Co3PtCu3 (R3m) by EAM (force field) => average volume per atom 11.9 Å³/atom
Cd3BeS2Te2 (Pm) by DFT (PBEsol) => average volume per atom 26.2 Å³/atom
SrLiBi (P-6m2) by MS-PBEl => average volume per atom 31.1 Å³/atom
Al₂Hf₂O₇ (#12) by DFT (PBEsol) => average volume per atom 12.1 Å³/atom
Ag₂CuNTe₄ (#121) by MACE-MPA-0 (machine-learned potential) => average volume per atom 26.7 Å³/atom
VReNbS6 (Cm) by rev-vdW-DF2 => average volume per atom 17.6 Å³/atom
chalcopyrite CuBSe₂, (001) biaxial strain, ε = -4.5% by PET-MAD-S 1.6+D3(BJ) (machine-learned potential) => average volume per atom 15.9 Å³/atom
Sr₆AlInO₂ (#225), (001) biaxial strain, ε = +0.75% by DFT (PBEsol) => average volume per atom 27.2 Å³/atom
LaTaN₂O (#69), relaxed from Fmmm by DFT (PBEsol) => average volume per atom 12.9 Å³/atom
Hf₃SSeTe₄ (#156), (0001) biaxial strain, ε = +0.8% by rev-vdW-DF2 => average volume per atom 28.0 Å³/atom
Mg₂CdSnSe₄ (#25) by MACE-MPA-0 (machine-learned potential) => average volume per atom 23.5 Å³/atom
Pt₅PbP (#123), (110) biaxial strain, ε = -1.2% by SG4 => average volume per atom 15.8 Å³/atom
RuCo₈ (#139) by DFT (PBEsol) => average volume per atom 10.8 Å³/atom
Pb₈S₅SeTe₂ (#10), uniaxially strained by +1.5% along [001] by SOGGA11 => average volume per atom 28.1 Å³/atom
RuWO₄ (#65) by r2SCAN meta-GGA => average volume per atom 10.9 Å³/atom
Nb₂NiAl₃ (#166) by HSE06 hybrid DFT => average volume per atom 14.7 Å³/atom
Li2CdGeSe2Te2 (Ama2) by r2SCAN meta-GGA => average volume per atom 28.5 Å³/atom
chalcopyrite magnesium germanium arsenide, (100) biaxial strain, ε = +1.2% by r2SCAN meta-GGA => average volume per atom 24.9 Å³/atom
TiSi₃O₈ (#10), (001) biaxial strain, ε = +1.5% by r2SCAN meta-GGA => average volume per atom 8.6 Å³/atom
Hg₂SiS₄ (#121) by MACE-MPA-0 (machine-learned potential) => average volume per atom 25.4 Å³/atom
HfSeHBr (R3m) by DFT-LDA => average volume per atom 17.6 Å³/atom
NaAlSe2 (I-42d) by PET-OMat-S+D3(BJ) (machine-learned potential) (remark: doubtful: it relaxed to a cell whose proportions differ from the given one's by over 8%) => average volume per atom 25.2 Å³/atom; vs experimental value: NaAlSe2 (C2/c): volume = 24.88 Å³/atom (diffraction)
VCo₃ (#221), (111) biaxial strain, ε = +1% by MEAM (force field) => average volume per atom 11.3 Å³/atom; vs experimental value: unstrained VCo3 (P6/mmm): volume = 11.21 Å³/atom (diffraction)
HfNiSiAs (P4/nmm) by DFT-LDA => average volume per atom 14.7 Å³/atom